Calculations on TiSi5C6 [P3m1, trigonal] with LDA yield a computed smallest direct gap of 1.210 eV.
With r2SCAN, we obtain for Nb3AsP2 [P-6m2, hexagonal] (remark: doubtful) a phonon-limited resistivity at 300 K of 25 μΩ cm.
Calculations on CdSnAsSb [R3m, rhombohedral] (+4.5% uniaxial strain along [0001]) with HSE06 yield a volume of 33 Å³/atom.
Calculations on ordered ZrGe0.25Sn0.75 [P-43m, cubic] with TM yield a volume of 33 Å³/atom.
Calculations on RbCd2BO3Cl2 [R32, rhombohedral] with PBEsol yield a volume of 25 Å³/atom.
With r2SCAN, we obtain for ordered Mg0.75Cd0.25Te [P-43m, cubic] (at 2 GPa) a lattice constant a of 6.383 Å, a density of 4.442 g/cm³, a mean distance to the nearest neighbour of 2.758 Å, a shortest distance from Te to its first shell of neighbours of 2.751 Å, a longest distance from Te to its first shell of neighbours of 2.804 Å and a change in volume of -4.583 %.
Calculations on Cs2KYCl6 [Fm-3m, cubic] with PBEsol (remark: without LO-TO splitting) yield a top optical phonon of 286 cm-1.
Calculations on Al3Si [Pm-3m, cubic] (on the lattice of Al3Ge) with r2SCAN yield a computed band gap of 0.0 eV.
Calculations on CaAg2 [Imma] (+3% biaxial strain in the (010) plane, other dimensions held) with MACE-MPA-0 (machine-learned potential) yield an energy relative to the unstrained cell of 14.24 meV/atom and a mean in-plane stress, positive in tension of 2.956 GPa.
With vdW-DF-C09, we obtain for Sr3YAl8 [P3m1, trigonal] (on the lattice of Ca3YAl8) a density of states within about 0.4 eV of the Fermi level of 0.533 states/eV per atom.
With SCAN+rVV10, we obtain for ordered In0.5Ga0.5S0.75Te0.25 [Cm, monoclinic] a mean electron mass of 0.18 m_e.
With rVV10, we obtain for Mo2TiTe6 [C2/m, monoclinic] (on the lattice of Zr2TiTe6) a density of states within about 0.2 eV of the Fermi level of 0.636 states/eV per atom.
With HSEsol, we obtain for CrB-type NbB [Cmcm] a volume of 11 Å³/atom. As measured, it has a volume of 11.39 Å³/atom (diffraction).
Calculations on ordered Zn0.5Cd0.5O [P-6m2, hexagonal] with LDA (remark: doubtful: the cell and its end members may not have kept one structure) yield an energy of mixing from CdO and ZnO in the P63/mmc structure of 128.8 meV/atom.
With r2SCAN, we obtain for CuBi2MnO6 [C2/m, monoclinic] (remark: not the ground state) a lattice constant a of 9.896 Å, a lattice constant b of 5.284 Å, a density of 8.666 g/cm³, a mean distance to the nearest neighbour of 1.981 Å and a β of the conventional cell of 114.3 °.
Calculations on ordered Mg1.5Cd0.5Pd3Si [R3m, rhombohedral] with PET-MAD-S 1.6 (machine-learned potential) yield an elastic Debye temperature of 346.1 K.
With PBEsol, we obtain for Sr4PdPt3As4 [C2, monoclinic] an energy of formation of -1.0 eV/atom.
With PBEsol, we obtain for Nb2VAlN2 [Imm2, orthorhombic] a phonon-limited resistivity at 300 K of 82 μΩ cm.
Calculations on Nb2Pt [I4/mcm] (-0.8% biaxial strain in the (001) plane) with MS-PBEl yield a volume of 17 Å³/atom.
Calculations on cubic antiperovskite Ca3NSb (at 3 GPa) with PBEsol yield a lowest optical phonon at the zone centre (negative if imaginary) of 116.6 cm⁻¹, a mean lattice thermal conductivity at 300 K of 7.677 W/(m K) and a mean lattice thermal conductivity at 300 K with a single isotope of each element of 7.851 W/(m K).
With HSE06, we obtain for Hf2TiSiC4 [P3m1] (at 4 GPa) a computed smallest direct gap of 1.793 eV.
With PET-OMat-S (machine-learned potential), we obtain for CaYPt2 [P4/mmm, tetragonal] a lowest optical phonon at the zone centre (negative if imaginary) of 67.57 cm⁻¹.
With SevenNet-0 (machine-learned potential), we obtain for ordered In0.75Ga0.25S [Cmcm, orthorhombic] (remark: without LO-TO splitting) a top optical phonon of 326 cm-1.
Calculations on Ba3Sr3As2PBr3 [Cm, monoclinic] (+1.2% biaxial strain in the (010) plane) with PBEsol (remark: doubtful) yield a static permittivity of 14.
With PBEsol, we obtain for ordered Zn0.2Cd0.8S0.4Se0.6 [Imm2, orthorhombic] (remark: doubtful) a mean electronic relative permittivity of 7.360 and a long-wavelength refractive index (mean over directions) of 2.713.
Calculations on C15 ZrCr2 [Fd-3m, cubic] with rVV10 yield a lowest optical phonon at the zone centre (negative if imaginary) of 183.3 cm⁻¹.
With r2SCAN, we obtain for NbNi2 [Immm, orthorhombic] a density of states within about 0.2 eV of the Fermi level of 0.700 states/eV per atom, a mean Fermi velocity of 3.957 10⁵ m/s, a Drude plasma energy (mean over directions) of 5.156 eV and a resistivity times mean free path, ρλ (mean over directions) of 8.520 10⁻¹⁶ Ω m².
With TPSS, we obtain for SrY2P [R-3m, rhombohedral] an energy of formation of -0.8 eV/atom.
Calculations on TaW2Ga [P4/mmm] with WC yield a density of states within about 0.2 eV of the Fermi level of 0.701 states/eV per atom and a mean Fermi velocity of 3.566 10⁵ m/s.
Calculations on PtZr2S3Se3 [P3m1, trigonal] with PET-OMat-S (machine-learned potential) (remark: doubtful: it includes the strain energy of another functional's geometry) yield an energy of formation of -1.1 eV/atom.
With LDA, we obtain for Mg3ZnO4 [Pm-3m] (-4.5% uniaxial strain along [111]) a computed smallest direct gap of 3.358 eV.
Calculations on MoWO6 [Pma2] with r2SCAN (remark: doubtful) yield a mean electron mass of 0.42 m_e.